Within HSE06, ScInN2 (P3m1) is found to have a calculated band gap of 2.5 eV.
zinc-blende BeTe was studied in HSEsol, where its calculated band gap equals 2.5 eV. When BeTe (F-43m) is measured, the band gap is 2.8 eV.
Within PBEsol, Al3CuPtCo (P4mm) is found to have a calculated band gap of 0.0 eV.
Within GLLB-SC, B3N2P (I-4m2) (+2% biaxial strain in the (100) plane, other dimensions held) is found to have a calculated band gap of 1.6 eV.
geikielite (MgTiO3) (R-3) was studied in PBEsol, where its calculated band gap equals 3.6 eV. Experiment gives it a band gap of 3.7 eV (geikielite).
Within GW (G0W0@PBEsol), TiSi3C4 (P-4m2) is found to have a calculated band gap of 1.5 eV.
BiTlS2 (R-3m) was studied in PBE, where its calculated band gap equals 0.5 eV. Experiment gives BiTlS2 (R-3m) a band gap of 0.4 eV.
CsCl-type IrGa (Pm-3m) was studied in HSE06, where its calculated band gap equals 0.0 eV.
Within GW (G0W0@PBEsol), LiPN2 (I-42d) (+2% uniaxial strain along [100]) is found to have a calculated band gap of 5.4 eV.
Within PBEsol, ZnBeS2 (P3m1) (-2% uniaxial strain along [0001]) is found to have a calculated band gap of 3.0 eV.
Within HSE06+D3(BJ), Au2S (Pn-3m) is found to have a calculated band gap of 2.9 eV.
Within r2SCAN, B2NAs (P-4m2) (+1% biaxial strain in the (100) plane) (remark: doubtful: the gap is so narrow that the bands may be crossed or inverted) is found to have a calculated band gap of 0.1 eV.
Within WC, Ga6La (Pm-3m) is found to have a calculated band gap of 0.0 eV.
Within PBE, α-Mg3Sb2 (+1.5% biaxial strain in the (0001) plane) is found to have a calculated band gap of 0.0 eV. When unstrained Mg3Sb2 (hexagonal, P-3m1) is measured, the band gap is 0.82 eV.
CsCl-type CsI was studied in HSE06, where its calculated band gap equals 4.9 eV. In the lab, CsI (Pm-3m) shows a band gap of 6.3 eV (B2 (CsCl-type)).
Within PBE, K2NiF6 (Fm-3m) (on the lattice of Rb2NiF6) is found to have a calculated band gap of 1.8 eV.
GaP (-0.8% biaxial strain in the (001) plane) was studied in HSE06@PBE, where its calculated band gap equals 2.2 eV. When GaP (F-43m) is measured, the band gap is 2.25 eV (p-type).
PbBr2 (Fm-3m) was studied in PBE+SOC, where its calculated band gap equals 2.3 eV. In the lab, PbBr2 (Pnma) shows a band gap of 4.23 eV (from exciton spectrum).
MgO was studied in PBE+D3(BJ), where its calculated band gap equals 4.8 eV. When it is measured, the band gap is 7.8 eV.
cubic TaKO3 was studied in PBE, where its calculated band gap equals 2.1 eV. In the lab, it shows a band gap of 3.5 eV (powder, diffuse reflectance).
Within PBE0@PBE, TaNaN2 (R-3m) is found to have a calculated band gap of 3.0 eV.
NaCl-type CsF (-3% biaxial strain in the (001) plane, other dimensions held) was studied in HSE06@PBE, where its calculated band gap equals 7.6 eV. As measured, unstrained CsF (Fm-3m) has a band gap of 10.0 eV.
Within PBEsol, Ta3Si (Pm-3n) (on the lattice of V3Si) is found to have a calculated band gap of 0.0 eV. Experiment gives unstrained Ta3Si (A15, Pm-3n) a band gap of 0 eV (a metal, no gap).
zinc-blende InP (F-43m) (+3% uniaxial strain along [001], other dimensions held) was studied in GW (G0W0@LDA), where its calculated band gap equals 1.0 eV. In the lab, unstrained InP (sphalerite, F-43m) shows a band gap of 1.35 eV (at Γ).